Pr2Ru3Ge5 (P4/mnc): calculated and measured properties

Volume. Calculations give 18.17 Å³/atom with r²SCAN and 17.75 Å³/atom with GGA-PBEsol. Measurements give 17.77 Å³/atom (298 K, diffraction).